compound; space group; theory; remark; result; observed
Ag3Mg2TaO6; P6_322, no. 182; r2SCAN meta-GGA; -; computed bandgap energy 1.97 eV; -
GaAs, doped with 10^17 cm⁻³ Zn, grown at 550 °C with anion share 0.3; -; HSE (33% exact exchange) defect energies with PBEsol corrections in mass action; -; log10 p (cm^-3) 16.98; -
LaWN3; Ima2; HSE06 hybrid DFT; -; computed smallest direct band-gap energy E_g,dir 1.69 eV; LaWN3 (R3c): smallest direct gap 2.2 eV (powder)
YNi3Ru3P4; P-6m2, no. 187; r2SCAN meta-GGA; -; "ρ_calc 7.88 g cm⁻³; decomposition energy ΔE_d (compound minus competing phases) 118 meV/atom; atomisation energy per atom 5.31 eV per atom; electronic density of states at the Fermi level N(E_F) 0.33 per eV per atom"; -
CuGaO2 containing 10^20.65 Mg atoms/cm³, grown at 1100 °C, anion richness 0.65 (0 = anion-poor, 1 = anion-rich) and copper share 1; -; r2SCAN; in holes, at the solubility limit; log10 of the doping limit per cubic centimeter 21.50; -
ZnTe:P ([P] = 10^17 cm⁻³, growth temperature 900 °C, anion share 0.4); -; HSE (33% exchange) defect energies with mass action; an upper limit; base-10 logarithm of the compensating charge per cubic centimeter 12; -
Pd5PbP; P4/mmm, no. 123; r2SCAN meta-GGA; -; "ρ_calc 11.33 g cm⁻³; decomposition energy ΔE_d (compound minus competing phases) -3 meV/atom; atomisation energy per atom 4.26 eV per atom; electronic density of states at the Fermi level N(E_F) 0.38 per eV per atom"; -
SrHF; P4_2/mmc, no. 131; r2SCAN meta-GGA; -; cell volume per atom 16.3 Å3/atom; -